First-principles data

compound  space group  system  observed  functional  atomic volume [Å³ per atom]
AgGaO2 (silver gallium oxide)  P3m1, no. 156  -  AgGaO2 (Pna21): volume = 13.59 Å³/atom (293 K, diffraction)  MACE-MPA-0 (machine-learned potential)  13.9
ordered GaAs0.25Sb0.75  Cm, no. 8  external pressure of 1 GPa  -  r2SCAN meta-GGA  26.8
ordered ZnTe0.5Se0.5  P3m1, no. 156  -  -  Stillinger-Weber (force field)  25.6
MgCoO2  Cm  -0.5% biaxial strain in the (100) plane  -  rigid-ion Morse (force field)  12.0
ordered Cd0.5Zn0.5Te  P-4m2, no. 115  (001) plane strained biaxially by -1%  -  GGA-PBE  32.5
Ga2NAs  P-4m2, no. 115  -  -  PET-OMAD-S+D3(BJ) (machine-learned potential)  16.0
ScBa2NbO6  P4/mmm, no. 123  -  -  GGA-PBEsol  13.9
Sc5InN6  C2/m, no. 12  -  -  MACE-MPA-0 (machine-learned potential)  11.7
VAu4  I4/m, no. 87  -  -  SevenNet-l3i5 (machine-learned potential)  17.4
Ta8C3N5  Pmm2  Pmm2 order with 42% unlike pairs  -  GGA-PBE  11.0
ordered Sn0.25Ge0.75Te  Cm, no. 8  (001) plane strained biaxially by +2.4%  -  MACE-MPA-0 (machine-learned potential)  30.5
LiBi  P4/mmm, no. 123  -  -  LAK  25.6